DFT results

α-bismuth triborate by r2SCAN+D3, Reuss's bound, as under hydrostatic pressure -> bulk elastic modulus 29 GPa [experimental value: bulk modulus 38 GPa (high-pressure powder XRD)]
cubic barium zirconate by DFT (LDA) -> elastic stiffness c33 351 GPa, elastic stiffness c44 88.0 GPa, elastic stiffness c66 88.0 GPa
half-Heusler SnPtTi (space group #216) by AM05 -> V/N 19.4 Å³/atom [experimental value: volume 19.48 Å³/atom (diffraction)]
demicheleite-(Br) (bismuth sulfobromide) by B3LYP (remark: it relaxed far from the starting structure) -> unit-cell parameter a 8.558 angstrom, lattice parameter b 4.151 angstrom, c-axis lattice parameter 12.588 angstrom [experimental value: a = 8.155, b = 4.064, c = 9.86 Å (powder X-ray diffraction, on the paper's own axes)]
spinel Ti₂LiO₄ by B3LYP -> V/N 10.9 Å³/atom [experimental value: volume 10.55 Å³/atom (diffraction)]
rock-salt cesium hydride by r2SCANh -> shear modulus (isotropic average) 6.72 GPa, aggregate Young's modulus 16.4 GPa, effective isotropic Poisson ratio 0.221, elastic stiffness c11 24.7 GPa, elastic stiffness c12 2.3 GPa, elastic stiffness c13 2.3 GPa
aragonite (calcium carbonate), using the r²SCAN-relaxed structure by DFT-PBEsol (remark: on the structure from r²SCAN, of the electrons alone, at long wavelengths) -> RI 1.71, birefringence δ 0.175 [experimental value: refractive index 1.633 (aragonite, single crystal, at 589 nm, mean of principal indices), size of the birefringence 0.153 (aragonite, single crystal, average value for the natural mineral)]
delta-titanium nitride by AM05 -> bulk elastic modulus 301 GPa [experimental value: bulk modulus 277 GPa]
Sn₇Ru₃ (space group #229) by r2SCANh -> V/N 20.5 Å³/atom [experimental value: volume 20.46 Å³/atom (293 K, diffraction)]
h-holmium manganite by MS2 (remark: 4f levels left out) -> calculated energy gap 1.10 eV [experimental value: optical gap 1.35 eV (powder, absorption edge)]
barium pentatitanate (space group #14) by HSEsol -> high-frequency dielectric constant ε_∞ 4.94
potassium lead chloride (space group #14) by HSE06+D3 (remark: it relaxed far from the starting structure) -> calculated energy gap 4.60 eV [experimental value: band gap 4.79 eV (monoclinic)]
hexagonal perovskite Ta₄Ba₅O₁₅ by HSE06+D3 -> V/N 13.9 Å³/atom [experimental value: volume 14.23 Å³/atom (diffraction)]
trirutile nickel tantalate by BLYP (remark: of the electrons alone, at long wavelengths) -> RI 2.55, birefringence δ 0.0809
rock-salt ZrC (space group Fm-3m) by optB86b-vdW -> bulk elastic modulus 230 GPa [experimental value: bulk modulus 223 GPa (cubic, polycrystal, 293 K)]
pyrochlore yttrium dititanate by r2SCAN, harmonic (remark: without LO-TO splitting) -> highest optical phonon frequency at Γ 785 cm^-1